Calculations on Na2Ni3S4 (Immm) with DFT-r2SCAN yield an atomic volume of 16.4 Å^3/atom.
Calculations on Zr2TlN (P63/mmc, No. 194) with r²SCAN+rVV10 yield an atomic volume of 17.5 Å^3/atom.
Calculations on YUO4 (R-3m) with DFT-PBE yield an atomic volume of 12.9 Å^3/atom.
With DFT-r2SCAN, we obtain for MgMnCu4H (F-43m, No. 216) an atomic volume of 12.5 Å^3/atom.
Calculations on Y2Sc3Cu5Ge5 (R3m) (no spin) with DFT-r2SCAN yield an atomic volume of 17.5 Å^3/atom.
With DFT-r2SCAN, we obtain for SmAu2Ge2 (P21/m, No. 11) an atomic volume of 20.3 Å^3/atom.
With DFT-PBE, we obtain for ScCo4B4 (P42/nmc, No. 137) an atomic volume of 9.3 Å^3/atom.
Calculations on CeRu3B2 (P6/mmm, No. 191) with DFT-r2SCAN yield an atomic volume of 13.1 Å^3/atom. When it is measured, the volume is 13.19 Å³/atom (diffraction).